At the DFT (PBEsol) level, Sn<sub>8</sub>Ge<sub>3</sub>C<sub>5</sub> (#6) shows a volume per atom of 18.5 Å³ per atom.
At the HSE12 level, TaMo<sub>15</sub> (#221) (+1.5% biaxial strain in the (001) plane, other dimensions held) (remark: doubtful) shows an E(ε) − E(0) of 14.36 meV/atom.
At the r2SCAN meta-GGA level, MgLu<sub>3</sub>Rh<sub>3</sub>Cu<sub>2</sub> (#38) (+0.8% biaxial strain in the (001) plane) shows a mean density of states in a window of roughly ±0.2 eV centred on E<sub>F</sub> of 0.401 states/eV per atom, an E(ε) − E(0) of 0.906 meV/atom and a ⟨σ<sub>∥</sub>⟩ (tension positive) of 1.190 GPa.
At the HSE06 hybrid DFT level, Ba2SiTeSe3 (P21/m) shows a volume per atom of 32.4 Å³ per atom.
At the HSE06 hybrid DFT level, Ta<sub>7</sub>Mo (#166) (remark: doubtful: it includes the strain energy of another functional's geometry) shows an E<sub>f</sub> of -0.05 eV/atom.
According to WC, zinc blende TaC has a mean density of states in a window of roughly ±0.2 eV centred on E<sub>F</sub> of 0.360 states/eV per atom and an average v<sub>F</sub> of 6.974 10⁵ m/s.
According to HSE06 hybrid DFT, BeHg<sub>2</sub>ZnTe<sub>4</sub> (#160) has a computed minimum direct band gap of 1.039 eV.
According to HSE12s, Ba<sub>2</sub>TaO<sub>4</sub> (#139) (-0.8% uniaxial strain along [001]) has a volume per atom of 15.7 Å³ per atom.
At the HSE06 hybrid DFT level, Mg<sub>2</sub>Hg<sub>3</sub>S<sub>4</sub>Se (#119) shows a computed electronic band gap of 1.47 eV.
At the r2SCAN+D3(BJ) level, In<sub>3</sub>Al<sub>2</sub>PSb<sub>4</sub> (#5) (remark: doubtful: it includes the strain energy of another functional's geometry) shows an E<sub>f</sub> of -0.27 eV/atom.
According to GLLB-SC, CdI2-type HfSe<sub>2</sub> (+3% uniaxial strain along [0001]) has a computed minimum direct band gap of 2.219 eV. As measured, unstrained HfSe2 (1T, P-3m1) has a smallest direct gap of 2.02 eV (reflectivity).
At the DFT (PBEsol) level, Ru<sub>2</sub>IrCo<sub>3</sub>Ni<sub>2</sub> (#47) (-1.5% biaxial strain in the (001) plane) shows a volume per atom of 11.4 Å³ per atom.